First-principles data

Compound & Space group & System & Method & Remark & Result & experiment \\
\hline
B20 NiSi & - & - & DFT-LDA & - & volume 10.9 Å³ per atom & NiSi (Pnma): volume 12.10 Å³/atom (diffraction) \\
Na2LiSe3 & Cm & - & r2SCAN meta-GGA & - & hole mass (harmonic mean over directions) 1.171 m_e & - \\
NbPt2 & Fd-3m & - & MACE-MPA-0 (machine-learned potential) & without LO-TO splitting & top optical phonon 271 cm⁻¹ & - \\
RbFr2H3 & I4/mmm, #139 & -2% (100) biaxial strain & r2SCAN meta-GGA & - & lowest optical phonon at the zone centre (negative if imaginary) 21.66 cm⁻¹; mean electronic relative permittivity 3.078; long-wavelength refractive index (mean over directions) 1.754 & - \\
CdZn2Pd3Mg3Ba3 & Cm, #8 & - & GGA-PBEsol & - & volume 26.1 Å³ per atom & - \\
CdAlPS & R3m & - & HSE06 hybrid DFT & - & calculated band gap 2.80 eV & - \\
Fe7Mn & Fm-3m, #225 & in the unit cell of MnNi7 & vdW-DF-cx+SOC & doubtful & net moment 0.27 μB per atom & - \\
RbScSnBr6 & P312 & - & r²SCAN+SOC & - & volume 38.5 Å³ per atom & - \\
Zn2SiO4 & Cmc21, #36 & - & GGA-PBEsol & - & mean electron mass 0.27 electron masses & - \\
AlNiMn & P4/nmm, #129 & - & PET-OMat-S (machine-learned potential) & - & volume 11.6 Å³ per atom & - \\
BaErB2O6 & R-3 & - & OFR2 & - & largest spin moment on one atom 3.068 μB & - \\
2H-AlCuO2 & P63/mmc, #194 & -3.6% equibiaxial strain in (11-20), other strain components zero & r2SCAN meta-GGA & - & static permittivity 8.9 & unstrained AlCuO2 (R-3m): static permittivity 5.5 (single crystal, along c, polarized infrared reflectance) \\
InGa3AsBi3 & R3m, #160 & - & optB88-vdW & doubtful: it includes the strain energy of another functional's geometry & energy of formation 0.01 eV per atom & - \\
Ti2InAl & P4/mmm & - & PET-OMat-S (machine-learned potential) & without LO-TO splitting & top optical phonon 307 cm⁻¹ & - \\
WVNbTi & F-43m, #216 & under 1.5 GPa & r2SCAN meta-GGA & - & lattice constant a 6.319 Å; density 9.888 g/cm³; mean distance to the nearest neighbour 2.736 Å; shortest distance from W to its first shell of neighbours 2.736 Å; longest distance from W to its first shell of neighbours 2.736 Å; change in volume -0.773 % & - \\
NiAlP & P-6m2, #187 & - & RPA@r²SCAN & doubtful: it includes the strain energy of another functional's geometry & energy of formation -0.26 eV per atom & - \\
TlNa2PSe4 & I-42m, #121 & - & AM05 & - & energy of formation -0.61 eV per atom & - \\
Zn2PN3 & Cmc21 & -1% uniaxial strain along [100] & PET-OMat-S (machine-learned potential) & - & energy relative to the unstrained cell 0.831 meV/atom; uniaxial stress, positive in tension -2.487 GPa & - \\
ordered Mg0.5Zn0.5Hf0.25Zr1.75 & I4mm, #107 & +3% uniaxial deformation along [001] & GGA-PBEsol & - & density of states within about 0.4 eV of the Fermi level 0.975 states/eV per atom; energy relative to the unstrained cell 1.467 meV/atom; uniaxial stress, positive in tension 0.504 GPa & - \\
ordered LiTa0.5Nb0.5O3 & Amm2, #38 & +0.5% (001) biaxial strain & revTPSS & - & volume 14.4 Å³ per atom & - \\
NbCaSbO6 & Cm, #8 & - & HSE06 hybrid DFT & - & calculated smallest direct gap 4.660 eV & - \\
CsRbH2S2 & Pm & - & GGA-PBEsol & - & lowest optical phonon at the zone centre (negative if imaginary) 16.19 cm⁻¹; mean electronic relative permittivity 2.950; long-wavelength refractive index (mean over directions) 1.718 & - \\
α-SnSe & Pnma & -0.8% uniaxial strain along [100] & GW (G0W0@r²SCAN) & - & calculated smallest direct gap 1.359 eV & unstrained SnSe (orthorhombic layered Pmcn, Pnma): smallest direct gap 1.05 eV (300 K, polarised white-light reflection/transmission) \\
Al4P3Sb & Amm2 & - & PBEsol on HSE06 bands+SOC & - & electron mobility at 300 K (mean over directions) 607.8 cm²/(V s); electron mobility at 300 K (along the stress) 481.7 cm²/(V s); electron mobility at 300 K (across the stress, on average) 670.8 cm²/(V s); hole mobility at 300 K (mean over directions) 308.0 cm²/(V s); hole mobility at 300 K (along the stress) 653.9 cm²/(V s); hole mobility at 300 K (across the stress, on average) 135.0 cm²/(V s) & - \\
AlGaY3N5 & I4mm, #107 & - & PET-OMat-S (machine-learned potential) & without LO-TO splitting & top optical phonon 661 cm⁻¹ & - \\
Co4Fe3Ge & P4/mmm, #123 & under 2 GPa & PBEsol+DMFT & - & largest lasting moment of a d shell in the paramagnet 2.531 μB; largest instantaneous moment of a d shell 2.753 μB & - \\
AlAu2Hf & Fm-3m, #225 & - & N12 & - & volume 17.6 Å³ per atom & - \\
ordered Ge0.25Si0.75 & P-4m2, #115 & - & rSCAN & - & calculated smallest direct gap 0.850 eV & - \\
SrPbF6 & R-3 & - & GGA-PBEsol & - & calculated band gap 3.02 eV & - \\
HP3-SiS2 & - & - & r2SCAN meta-GGA & - & lattice constant a 5.543 Å; lattice constant c 8.697 Å; density 2.292 g/cm³; mean distance to the nearest neighbour 2.136 Å; mean distance from Si to its 4 nearest neighbours 2.136 Å & a = 5.42, c = 8.718 Å (X-ray diffraction); SiS2 (Ibam): density 2020 kg/m³ (298 K) \\
Cu2SrS2 & P-3m1, #164 & - & rSCAN & - & calculated band gap 1.32 eV & - \\
ordered Sr2OI0.5Br1.5 & Cm, #8 & - & r2SCAN meta-GGA & - & mean electron mass 0.35 electron masses & - \\